Calculated properties

Calculations on Al2TaTi (Cmmm, orthorhombic) with LDA yield a density of states within about 0.2 eV of the Fermi level of 0.603 states/eV per atom and a mean Fermi velocity of 4.466 10⁵ m/s.
In the lab, Nb5Ge3 (I4/mcm) shows a = 10.165, c = 5.135 Å (tetragonal, X-ray diffraction) and a density of 8.55 g/cm³ (W5Si3 type, X-ray density). Calculations on tetragonal Nb5Ge3 with r2SCAN yield a lattice constant a of 6.683 Å, a lattice constant c of 12.02 Å, a density of 8.444 g/cm³, a mean distance to the nearest neighbour of 2.628 Å, a shortest distance from Nb to its first shell of neighbours of 2.603 Å and a longest distance from Nb to its first shell of neighbours of 3.212 Å.
Calculations on Mn (Fm-3m) (at 2 GPa) with PBE (remark: doubtful) yield a density of states within about 0.2 eV of the Fermi level of 1.472 states/eV per atom and a mean Fermi velocity of 4.012 10⁵ m/s.
With PBE, we obtain for GaSc3P4 (Cm, monoclinic) a theoretical smallest direct gap of 1.485 eV.
With PBEsol, we obtain for AlScN2 (P4/mmm, tetragonal) a formation energy of -1.5 eV per atom.
Calculations on Co4TaNb (F-43m, cubic) with AM05 yield a theoretical band gap of 0.0 eV.
With PBEsol, we obtain for GeSi2O6 (C222, orthorhombic) ((010) plane strained biaxially by -0.8%) an electron effective mass of 0.54 electron masses.
Calculations on Hg5Zn3S4Se4 (Cm) with r2SCAN yield a volume of 25 Å³ per atom.
Calculations on AlGa2As3 (R3, rhombohedral) with PBEsol (remark: doubtful: it includes the strain energy of another functional's geometry) yield a formation energy of -0.3 eV per atom.
With r2SCAN, we obtain for HgZnTe2 (P63mc) an elastic constant C33 of 82.70 GPa, an elastic constant C44 of 15.84 GPa, a Poisson's ratio (Hill average) of 0.320, a longitudinal speed of sound in a polycrystal of 3.164 km/s, a transverse speed of sound in a polycrystal of 1.629 km/s and an elastic Debye temperature of 171.2 K.
With MACE-MPA-0+D3(BJ) (machine-learned potential), we obtain for In4Se3S (P3m1, trigonal) (-1% strain applied along the [1-100] axis) an energy relative to the unstrained cell of 0.542 meV/atom and a uniaxial stress, positive in tension of -0.588 GPa.
With PBEsol, we obtain for SnIn2Cd3O8 (Cm, monoclinic) ((010) plane strained biaxially by +0.8%) a lattice constant a of 18.54 Å, a lattice constant b of 3.448 Å, a lattice constant c of 6.333 Å, a density of 6.720 g/cm³, a mean distance to the nearest neighbour of 2.114 Å and a shortest distance from Cd to its first shell of neighbours of 2.143 Å.
Calculations on Zn4MnS5 (P3m1, trigonal) ((11-20) plane strained biaxially by -2.4%) with PBE yield a magnetic moment of 0.5 μB per atom.
Calculations on SnHf2SiO8 (P-1, triclinic) ((010) plane strained biaxially by +1%) with PET-OMat-S+D3(BJ) (machine-learned potential) yield an energy relative to the unstrained cell of 2.546 meV/atom and a mean in-plane stress, positive in tension of 3.562 GPa.
Calculations on Ag (R-3m, rhombohedral) with PBEsol (remark: without LO-TO splitting) yield a highest zone-center phonon of 152 cm⁻¹.
With LDA, we obtain for ScSbSeTe2 (R3m, rhombohedral) ((0001) plane strained biaxially by -3%) (remark: doubtful) a density of states within about 0.2 eV of the Fermi level of 0.039 states/eV per atom.
With LDA, we obtain for InLiO2 (P4/nmm, tetragonal) ((001) plane strained biaxially by -0.75%) an energy relative to the unstrained cell of 0.750 meV/atom and a mean in-plane stress, positive in tension of -1.473 GPa.
Calculations on Hf3Zr2CN4 (Immm) with MACE-MPA-0 (machine-learned potential) yield a volume of 12 Å³ per atom.
With PBE, we obtain for ZnSiN2 (R3m) an electron effective mass of 0.21 electron masses.
Calculations on AlGaSb2 (Cm, monoclinic) (shear strain of +4.5% between the [100] and [010] directions) with PBE yield a mean distance to the nearest neighbour of 2.681 Å, a shortest distance from Al to its first shell of neighbours of 2.680 Å and a longest distance from Al to its first shell of neighbours of 2.701 Å.
With PBEsol, we obtain for C36 TaCo2 (P63/mmc) a density of states within about 0.4 eV of the Fermi level of 1.370 states/eV per atom, a spin polarisation near the Fermi level of -6.47 % and a largest spin moment on one atom of 0.216 μB.
With LDA, we obtain for monoclinic NbAlO4 ((001) plane strained biaxially by -1.5%) a theoretical band gap of 3.5 eV.
With r2SCAN, we obtain for V2SSe3 (P-3m1, trigonal) (remark: doubtful: it includes the strain energy of another functional's geometry) a formation energy of -0.9 eV per atom.
With PBE+D3(BJ), we obtain for SbGaP2 (P3m1, trigonal) a formation energy of 0.1 eV per atom.
With PBE, we obtain for Ni4ZrAs2 (P42/mnm, tetragonal) a volume of 13 Å³ per atom.
Calculations on SrAl2ZrO6 (P4/mmm) (at 8 GPa) with r2SCAN yield a change in volume of -3.395 %.
With PET-MAD-S 1.6 (machine-learned potential), we obtain for NbTaLi2O6 (R3, rhombohedral) a volume of 11 Å³ per atom.
Calculations on an atomically thin sheet of VSe2 (under an in-plane biaxial strain of -1%) with rSCAN yield a largest spin moment on one atom of 1.069 μB, an energy relative to the unstrained cell of 2.750 meV/atom and a mean in-plane stress, positive in tension of -1.252 N/m.
With r2SCAN, we obtain for rock-salt NaBr (at p = 1.5 GPa) an electron effective mass of 0.32 electron masses.
In experiments on InN (P63mc), the volume is 15.39 Å³/atom (diffraction). Calculations on InN (F-43m, cubic) with PBEsol+D3(BJ) yield a volume of 15 Å³ per atom.
With PBEsol, we obtain for ZrFeN2Cl (F222, orthorhombic) a volume of 15 Å³ per atom.
With HSE06@PBE, we obtain for ZnSnO2 (P4mm, tetragonal) (at p = 2 GPa) a theoretical smallest direct gap of 1.582 eV.